Simulation summary

Q: What does DFT (PBEsol) give for beta-HgS (space group F-43m) (ε_[001] = -1%, uniaxial) (remark: without LO-TO splitting)?
A: The maximum zone-center phonon frequency (no LO-TO splitting) is 178 cm⁻¹.
Measurements on HgS (F-43m) find a highest zone-centre phonon of 177 cm⁻¹ (film, optical spectra).

Task: estimate the DFT (PBEsol) result for ordered In0.6Ga0.4P0.4Sb0.6 (space group R3m) (+1% axial strain along [0001] at fixed cross-section) (remark: without LO-TO splitting).
Answer: maximum zone-center phonon frequency (no LO-TO splitting) 306 cm⁻¹

Task: estimate the DFT (PBEsol) result for YLuVAsO8 (space group I-4m2) (remark: without LO-TO splitting).
Answer: maximum zone-center phonon frequency (no LO-TO splitting) 906 cm⁻¹

Task: estimate the DFT (PBEsol) result for InB4P4Sb (space group Imm2) (remark: without LO-TO splitting).
Answer: maximum zone-center phonon frequency (no LO-TO splitting) 708 cm⁻¹